Calculated properties

Within r²SCAN+rVV10, I substituting for Br (site 2 of 2) in Te₂Br (Pnma, No. 62) (substitution level 1/16) is found to have a calculated largest E_g near the Fermi energy of 0.456 eV and a calculated energy gap between occupied and unoccupied states of 0.456 eV. As measured, undoped Te2Br (phase not stated) has an optical gap of 0.6 eV (powder, diffuse reflectance).
palladium indium germanide (Pd₅InGe) (P4/mmm, No. 123) was studied in r²SCAN-L, where its D(E) averaged from about 0.4 eV below to about 0.4 eV above E_F equals 0.380 states/eV per atom.
Ag19AuSn8 (P1) was studied in r²SCAN-L, where its D(E) averaged from about 0.4 eV below to about 0.4 eV above E_F equals 0.311 states/eV per atom.
A neutral P self-interstitial in scandium nickel phosphide (ScNi₂P₂) (P-3m1, No. 164) (supercell size: 30 atoms) was studied in DFT-r2SCAN, where its D(E) averaged from about 0.4 eV below to about 0.4 eV above E_F equals 0.577 states/eV per atom.
Within DFT-r2SCAN, In5BAs6 (Pm) is found to have a R at 589 nm of 37.19 %, a refractive index at a wavelength of 589 nm of 3.791, an extinction coefficient at 589 nm of 1.090, a refractive index at a wavelength of 193 nm of 1.257 and an extinction coefficient at 193 nm of 2.486.
Within DFT-HSE06, scandium tantalum niobium oxide (Sc₄Ta₃NbO₁₆) (C2, No. 5) is found to have an absorption edge at α = 10 μm⁻¹ of 5.473 eV, a R at 589 nm of 13.40 %, a refractive index at a wavelength of 589 nm of 2.155, an extinction coefficient at 589 nm of 0.000, a refractive index at a wavelength of 193 nm of 3.017 and an extinction coefficient at 193 nm of 0.924.
Within vdW-DF2, a Pb₅S₃Se₂(110) slab (I4/mmm, No. 139) (12.0 Å slab) (remark: doubtful: it includes the strain energy of another functional's geometry) is found to have a surface formation energy of 0.30 J/m2.
rubidium gold selenide (RbAu₃Se₂) (P-3m1, No. 164) was studied in vdW-DF, where its volume per atom equals 30.7 Å^3/atom. In the lab, RbAu3Se2 (P-3m1) shows a volume of 28.17 Å³/atom (diffraction).
magnesium zirconium carbide (MgZr₃C₂) (P6₃/mmc, No. 194) was studied in DFT (LDA), where its D(E) averaged from about 0.4 eV below to about 0.4 eV above E_F equals 0.584 states/eV per atom.
Within r²SCAN+rVV10, Zn substituting for Sc in wolframite-type ScTaO₄ (substitution level 1/4) is found to have a substitution energy E_sub of 8.21 eV.
Na3Ag2AuC6 (C2/m) was studied in rev-vdW-DF2 (remark: doubtful: it includes the strain energy of another functional's geometry), where its enthalpy of formation equals 0.34 eV per atom.
Within DFT (LDA), the neutral Cl vacancy in MnN₄H₈Cl₂ (C2/m, No. 12) (supercell size: 45 atoms) is found to have a calculated largest E_g near the Fermi energy of 0.885 eV and a calculated energy gap between occupied and unoccupied states of 0.030 eV.
Te substituting for I (site 2 of 4) in molybdenum iodide (MoI₃) (Pmmn, No. 59) (substitution level 1/24) was studied in RS-DDH, where its calculated largest E_g near the Fermi energy equals 1.236 eV, its calculated energy gap between occupied and unoccupied states equals 1.236 eV and its total magnetization of the cell equals 1 μ_B.
Within DFT-r2SCAN, the neutral Rh vacancy (8-fold site) in Mg-Rh-Ni compound Mg₄Rh₃Ni (R-3m, No. 166) (supercell size: 32 atoms) is found to have a D(E) averaged from about 0.4 eV below to about 0.4 eV above E_F of 0.552 states/eV per atom.
CsKRb₂Ca₄As₄ (I4mm, No. 107) was studied in DFT-PBEsol, where its Hill-averaged Poisson ratio equals 0.294, its aggregate compressional wave velocity V_P equals 3.383 km s⁻¹, its S-wave velocity of the polycrystalline material equals 1.827 km s⁻¹ and its Θ_D (elastic) equals 187.1 K.
The neutral C vacancy (site 2 of 4) in Ge₂Si₃C₂ (Cm, No. 8) (supercell size: 42 atoms) was studied in GFN1-xTB (tight binding), where its D(E) averaged from about 0.4 eV below to about 0.4 eV above E_F equals 0.137 states/eV per atom.
The neutral Sc vacancy (site 2 of 3) in yttrium scandium indium nitride (YSc₃In₂N₆) (C2, No. 5) (vs. pure elements, 36 atoms/cell) was studied in DFT-HSE06 (remark: doubtful: it includes the strain energy of another functional's geometry), where its E_form equals 10.23 eV.
RhMnSe4 (P-1) was studied in DFT (LDA), where its D(E) averaged from about 0.4 eV below to about 0.4 eV above E_F equals 0.538 states/eV per atom, its spin polarization near the Fermi level equals -3.14 % and its maximum spin magnetic moment on a single atom equals 2.967 μ_B.
W substituting for Zr in Zr2Si (I4/mcm) (1 in 16) was studied in DFT (LDA), where its D(E) averaged from about 0.4 eV below to about 0.4 eV above E_F equals 0.554 states/eV per atom.
magnesium zinc tin oxide (MgZn₂Sn₅O₈) (Pmm2, No. 25) was studied in DFT-HSE06 (remark: doubtful: it includes the strain energy of another functional's geometry), where its enthalpy of formation equals -1.31 eV per atom.
Within PET-OMAD-S (machine-learned potential), the (11-20) surface of Ba2Zn2SiSn (P-6m2) (6.7 Å film) is found to have a surface formation energy of 0.72 J/m2.
yttrium iridium aluminum boride (Y₂Ir₆Al₃B) (P-6m2, No. 187) was studied in DFT-r2SCAN (remark: doubtful: the cell and its end members may not have kept one structure), where its ΔE_mix vs. P6/mmm YIr₃B₂ and P6/mmm YIr₃Al₂ equals 67.71 meV atom⁻¹.
Fe substituting for Cr (site 2 of 4) in Ta-Cr-Ga compound Ta₃Cr₈Ga (P3m1, No. 156) (substitution level 1/24) was studied in optB88-vdW, where its D(E) averaged from about 0.4 eV below to about 0.4 eV above E_F equals 0.882 states/eV per atom.
the W-Ru-Pt compound W₃Ru₃Pt₂ (Pmmm, No. 47) was studied in DFT-PBEsol, where its D(E) averaged from about 0.4 eV below to about 0.4 eV above E_F equals 0.644 states/eV per atom.